Calculated properties

| formula | symmetry | system | functional | remark | calculated band gap [eV] | experiment |
|---|---|---|---|---|---|---|
| CsCl-type AuCs | - | structure relaxed at the r²SCAN level | r2SCAN with spin-orbit coupling | - | 1.28 | optical gap 2.6 eV (CsCl type, 298 K) |
| galena (PbS) | - | geometry: r2SCAN-rVV10 | PBE0 | - | 1.31 | band gap 0.42 eV (NaCl type) |
| Ca3ZrSi2O9 | P21/c | - | B3LYP | - | 6.60 | - |
| wittichenite BiCu3S3 | - | - | LAK | - | 1.05 | optical gap 1.4 eV (direct forbidden Tauc fit, optical absorption) |
| trigonal Se | - | - | HSEsol | - | 1.71 | band gap 1.8 eV (hexagonal selenium, quoted experimental value) |
| orthorhombic Br3CsPb | - | - | optB88-vdW | it relaxed far from the starting structure | 2.12 | - |
| Sm2Ti2O5S2 | I4/mmm | on the r2SCAN structure | DD-r2SCANH | 4f levels left out | 2.27 | band gap 2.13 eV |
| rhombohedral STl2 | No. 146 | - | B3LYP | - | 1.72 | band gap 1.12 eV (anti-CdI2-type superstructure, optical absorption) |
| monoclinic AsSe2Tl | No. 14 | - | optB86b-vdW | - | 0.85 | - |
| ZnS2 | Pa-3 | - | HSE | - | 2.51 | band gap 2.7 eV |
| rock-salt RbCl | Fm-3m | on the r2SCAN+rVV10 structure | DD-r2SCANH with spin-orbit coupling | - | 8.67 | band gap 8.3 eV |
| alpha-Bi2O5Se | - | - | r2SCAN+D3 | - | 3.39 | - |
| CuFeSe2 | P-42m | on the r2SCAN structure | r2SCAN0 | - | 2.45 | - |
| monoclinic KS4SiYb | No. 4 | structure relaxed at the r²SCAN level | B3LYP | - | 1.83 | KS4SiYb (monoclinic): band gap 2.34 eV (single crystal) |
| orthorhombic In2Te3 | No. 44 | geometry: r2SCAN-rVV10 | G0W0@HSE06 | - | 1.25 | In2Te3 (ZnS type, F-43m): band gap 1.02 eV (298 K) |
| AgBiCl6Cs2 double perovskite | No. 225 | geometry: r2SCAN-rVV10 | mTASK | - | 2.91 | optical gap 2.5 eV (from a Tauc plot for an indirect gap, at an unstated temperature, by diffuse reflectance, on a single crystal) |